Simulation summary

| Formula | Space group | System | Theory | Remark | Result | measured |
|---|---|---|---|---|---|---|
| CsPdO6Br | P312 | - | r²SCAN | - | volume 16.5 Å³ per atom | - |
| Hf2TiGeO8 | Cmmm | - | PBEsol | - | mean electron mass 0.95 electron masses | - |
| Cu2Sn3ZnO6 | P4mm | on the lattice of Cd2Sn3ZnO6 | rVV10 | - | calculated band gap 0.00 eV | - |
| Mn4N | Pm-3m | - | LDA | - | volume 9.7 Å³ per atom | volume 11.57 Å³/atom (diffraction) |
| Sb2PBi | I-42d | - | SCAN+rVV10 | doubtful | density of states within about 0.2 eV of the Fermi level 0.572 states/eV per atom | - |
| C6H11NO2 | P-1 | +0.5% uniaxial strain along [010] | r²SCANh | doubtful: a label or description may not fit the structure that was computed | calculated smallest direct gap 6.274 eV | - |
| Sr2AgHgBi2 | P3m1 | -1.5% biaxial strain in the (0001) plane | r²SCAN | - | strain normal to the (0001) plane 1.482 % | - |
| Mn7Sn | Fm-3m | - | TM | - | net moment 3.09 μB per atom | - |
| K2MnCl4Br2 | I4/mmm | - | PBEsol+SOC | - | largest spin moment on one atom 2.878 μB; largest orbital moment on one atom, in size 0.005 μB | - |
| NbW3Ni4Ge4 | Pm | -0.75% biaxial strain in the (001) plane | PBEsol | - | density of states within about 0.4 eV of the Fermi level 0.483 states/eV per atom; energy relative to the unstrained cell 1.678 meV/atom; mean in-plane stress, positive in tension -2.631 GPa | - |
| TiNi2 | Immm | on the lattice of VNi2 | PBEsol | - | density of states within about 0.2 eV of the Fermi level 0.736 states/eV per atom; mean Fermi velocity 3.627 10⁵ m/s | - |
| Al6N3P2As | Pmm2 | at 8 GPa | PBEsol | - | density of states within about 0.4 eV of the Fermi level 0.150 states/eV per atom | - |
| AuCu4Ni2 | P-1 | - | HSE06 | - | density of states within about 0.2 eV of the Fermi level 0.296 states/eV per atom | - |
| Ba2MgS2Br2 | I4/mmm | +3.6% biaxial strain in the (001) plane | WC | - | volume 30.2 Å³ per atom | - |
| BaAgCl6 | R-3m | - | PBEsol | - | energy of formation -1.07 eV per atom | - |
| V4Mn5O12 | C2/c | - | HSE06 | doubtful: it includes the strain energy of another functional's geometry | energy of formation -2.33 eV per atom | - |